Calculations on Al1 Ga2 La1 O6 (space group R-3) with DFT (PBEsol) yield a density of 5.386 g/cm3, a mean nearest-neighbour distance of 1.970 Å, an a of 5.034 Å, a c of 16.92 Å and an average distance from the Ga site to its 3 nearest neighbors of 1.918 Å.
With DFT-LDA, we obtain for rock-salt ZrN (space group Fm-3m) a near-Fermi-level density of states (DOS, window half-width ≈ 0.2 eV) of 0.334 states/eV per atom and a mean carrier speed at the Fermi energy of 10.17 10⁵ m/s.
With HSE03, we obtain for Cr1 K1 Li1 O4 (space group I-4) a conduction-band effective mass of 4.05 m0.
Calculations on TiNi2Al (space group Fm-3m) with HSE06 hybrid DFT yield an E<sub>form</sub> of -0.6 eV atom⁻¹.
With GFN1-xTB (tight binding), we obtain for C3 Ge1 Si2 (space group Cm) (-0.8% biaxial strain parallel to (100)) a calculated lowest direct bandgap of 2.505 eV.
Calculations on Ag2Mo2O7 (space group P-1) (-1% biaxial strain in the (100) plane) with HSE06 hybrid DFT yield a calculated lowest direct bandgap of 3.460 eV, a strain-induced change in total energy of 0.365 meV per atom and an average in-plane stress (σ<sub>xx</sub> + σ<sub>yy</sub>)/2 (tensile > 0) of -0.473 GPa. Experimentally, unstrained Ag2Mo2O7 (P-1) has a smallest direct gap of 2.71 eV (diffuse reflectance).
Calculations on Co1 Ir1 Sc1 Si1 (space group F-43m) with PET-OMat-S (machine-learned potential) yield a B<sub>0</sub> of 185 GPa.
With r2SCAN meta-GGA, we obtain for Ca1 Fe1 Ge2 Ir1 (space group F222) (I-4m2-ordered) an a of 5.733 Å, a lattice constant b of 5.734 Å, a c of 10.70 Å, a density of 8.183 g/cm3 and a mean nearest-neighbour distance of 2.595 Å.
With AM05, we obtain for CdMgSTe (space group I-4m2) a near-Fermi-level density of states (DOS, window half-width ≈ 0.2 eV) of 0.111 states/eV per atom.
Calculations on nitrogen (N) (space group Immm) with LAK yield a median ħω of optical transitions of 12.32 eV.
Calculations on Al2 Cu1 I1 S3 (space group Cm) (uniaxially strained by +4.5% along [100]) with HSE03 yield a calculated energy gap of 2.5 eV.
With HSE06 hybrid DFT, we obtain for La2MnPd3P4 (space group P-4m2) (remark: not the ground state; doubtful) a volume per atom of 18 Å³ per atom.
Calculations on Cu3 V1 (space group P6<sub>3</sub>/mmc) with BLYP+SOC (remark: not the ground state) yield a calculated energy gap of 0.0 eV.
With HSEsol, we obtain for Hf3 Ir2 Nb3 Ru4 (space group P4/mmm) (at the lattice parameters of Hf<sub>3</sub>Zr<sub>3</sub>Ru<sub>4</sub>Ir<sub>2</sub>) a calculated energy gap of 0.0 eV.
With r2SCAN+D3(BJ), we obtain for C<sub>16</sub>H<sub>20</sub>S<sub>2</sub> (space group P-1) (remark: without LO-TO splitting) a highest optical phonon frequency at Γ of 3205 cm-1.
Calculations on ordered Al<sub>0.5</sub>In<sub>0.25</sub>Ga<sub>0.25</sub>Se<sub>0.5</sub>S<sub>0.5</sub> (space group P1) with r2SCAN+D3(BJ) yield a directional harmonic mean hole mass ⟨1/m<sub>h</sub>*⟩⁻¹ of 0.421 m0 and an energy relative to the Cm ordering with 0% unlike pairs of -6.175 meV per atom.
Calculations on S5 Se1 Ti1 Zr2 (space group Cm) (-0.75% biaxial strain parallel to (001)) with PBE0 yield a calculated lowest direct bandgap of 2.004 eV and a median ħω of optical transitions of 5.166 eV.
Calculations on CoRu3Cu4 (space group P4mm) with revTPSS (remark: doubtful: it includes the strain energy of another functional's geometry) yield an E<sub>form</sub> of 0.2 eV atom⁻¹.
With HSE06 hybrid DFT, we obtain for Mo4 S10 Zr1 (space group P-3m1) (remark: doubtful: it includes the strain energy of another functional's geometry) an E<sub>form</sub> of -0.7 eV atom⁻¹.
With DFT (PBEsol), we obtain for Co7 Fe1 (space group Fm-3m) (+2% equibiaxial strain in (001), other strain components zero) a strain-induced change in total energy of 12.80 meV per atom and an average in-plane stress (σ<sub>xx</sub> + σ<sub>yy</sub>)/2 (tensile > 0) of 9.516 GPa.
With HSE06 hybrid DFT, we obtain for O1 Sr2 Te1 (space group P4/nmm) a volume per atom of 27 Å³ per atom.
Calculations on Co5 Si6 (space group Immm) with HSE06 hybrid DFT yield a volume per atom of 11 Å³ per atom.
Calculations on HfTiSnS6 (space group P3m1) with DFT-LDA yield a conduction-band effective mass of 0.78 m0.
Calculations on Ag1 Au1 La1 (space group I4mm) with DFT (PBEsol) yield a near-Fermi-level density of states (DOS, window half-width ≈ 0.2 eV) of 0.524 states/eV per atom and a mean carrier speed at the Fermi energy of 5.920 10⁵ m/s.